Computed values

Formula	Space group	System	measured	Functional	Remark	Result
TlNa₂PBr₆	R3̄	-	-	optPBE-vdW	without LO-TO splitting	highest optical phonon frequency at Γ 243 cm^-1
ZnCuPdSc	F4̄3m	-	-	LAK	-	atomic volume 16 Å^3/atom
Al₂InN₃	Imm2	-	-	HSE06	-	calculated band-gap energy 2.9 eV
InRhIrHf	I4̄m2	-	-	LDA	-	atomic volume 16 Å^3/atom
Ti₃VC₂N₂	P4/mmm	-	-	PBEsol	-	E_f -1.3 eV/atom
CsCl-type iron monosilicide	-	+2% equibiaxial strain in (111)	-	WC	-	lowest optical phonon frequency at Γ (imaginary shown as negative) 281.9 cm^-1
LuSi	Cmcm	-	-	MACE-MPA-0 (machine-learned potential)	-	lowest optical phonon frequency at Γ (imaginary shown as negative) 87.99 cm^-1
InGa3P3Sb	P3m1	-	-	AM05	-	C44 31.62 GPa; Hill-averaged Poisson ratio 0.262; hardness (Vickers, empirical estimate) 5.566 GPa; isotropic aggregate VP 4.903 km/s; polycrystalline shear wave velocity 2.785 km/s; Debye temperature from elastic wave velocities 321.7 K
Ti₂BiKO₆	P4mm	-	static permittivity 500 (tetragonal, along c, 298 K)	r2SCAN	doubtful: two programs disagree under PBEsol	static dielectric constant ε0 37
CdPbSe₂	R3m	-	-	LDA	-	atomic volume 29 Å^3/atom
ordered Cd₀.₇₅Zn₀.₂₅Se	Amm2	-	-	TASK	-	calculated band-gap energy 2.0 eV
Mg3ZnTe4	Cm	-	-	PBEsol	-	E_f -0.7 eV/atom
NiO (nickel monoxide)	R3̄m	-3% [11̄00] uniaxial strain	unstrained NiO (R-3m): band gap 4.0 eV (powder, O K-edge x-ray emission and absorption)	mBEEF	doubtful: the k-points may have missed a band edge, or a crossing of bands	calculated band-gap energy 2.2 eV
TiMg₆O₈	Fm3̄m	-	-	r2SCAN	-	atomic volume 10 Å^3/atom
Mg₄KSb₃	P4/mmm	-	-	r2SCAN	-	atomic volume 31 Å^3/atom
Al₄CN₂O	I4̄2m	at 3 gigapascals	-	r2SCAN	without LO-TO splitting	highest optical phonon frequency at Γ 857 cm^-1
ZnNaRbS₂	C2/c	-	-	PBEsol	-	calculated lowest direct bandgap 2.322 eV
CdMg₂O₃	P3̄m1	at 4 gigapascals	-	PET-OMat-S (machine-learned potential)	-	atomic volume 11 Å^3/atom
ordered Rb₀.₅K₀.₅F	Fm3̄m	-	-	LDA	-	atomic volume 16 Å^3/atom
Ti3NbPd2	P4/mmm	-	-	WC	-	density of electronic states g(E) within roughly 0.2 eV on either side of the Fermi level 1.229 states/eV per atom
Zr4N	Cmmm	-	-	r2SCAN	-	mass per unit volume 6.420 g/cc; mean nearest-neighbour distance 2.251 angstrom; unit-cell edge length a 7.588 angstrom; b-axis lattice constant 7.788 angstrom; cell length c 3.317 angstrom; mean first-shell distance at the Zr site 2.256 angstrom
CuScS2	I-42d	on the lattice of CuInS2	-	r2SCAN	without LO-TO splitting	highest optical phonon frequency at Γ 352 cm^-1
CaH₂CdO₂Cl₂	P3m1	-	-	r²SCAN+D4	doubtful	hole effective mass mh* harmonically averaged over directions 1.879 m_0
PbCsSb	R3m	-	-	LDA	-	C13 16.93 GPa; C33 36.27 GPa; C44 14.80 GPa; Hill-averaged Poisson ratio 0.301; isotropic aggregate VP 2.490 km/s; polycrystalline shear wave velocity 1.328 km/s
Al₂Ga₃TlN₆	P3m1	-	-	r2SCAN	-	lowest optical phonon frequency at Γ (imaginary shown as negative) 48.96 cm^-1
Ga₃PAsSb	Imm2	with the lattice vectors of Al₃PAsSb	-	HSE06	-	calculated band-gap energy 1.0 eV
Al₅P₂As₂N	R3m	-	-	HSE06	-	atomic volume 19 Å^3/atom
TaNbTi	Imma	-	-	PBEsol	-	lowest optical phonon frequency at Γ (imaginary shown as negative) 86.30 cm^-1
SnPbGe4	Cm	-	-	PBEsol	-	density of electronic states g(E) within roughly 0.4 eV on either side of the Fermi level 0.195 states/eV per atom; highest zone-center phonon frequency of the computed cell 268.2 cm^-1; E_mix (ref. SnGe₂ and PbGe₂, both Imma) 10.37 meV/atom
Fe₅SiAs	P4/mmm	-	-	PBEsol+SOC	-	density of electronic states g(E) within roughly 0.2 eV on either side of the Fermi level 1.112 states/eV per atom; largest local spin magnetic moment μ_spin 2.257 μB; maximum magnitude of the site-projected orbital moment 0.054 μB
AlGaInBP₄	I4̄	-	-	rev-vdW-DF2	-	calculated band-gap energy 1.2 eV
Hg3ZnTe4	Amm2	at 2 GPa	-	HSE06	-	atomic volume 32 Å^3/atom